DFT results

When samarium stannate (Sm2Sn2O7) (Fd-3m, cubic) is calculated with DFT-r2SCAN, the enthalpy of formation is -2.83 eV per atom. Measurements on it find a formation enthalpy of -3059 kJ/mol (drop solution calorimetry with the oxides' enthalpies).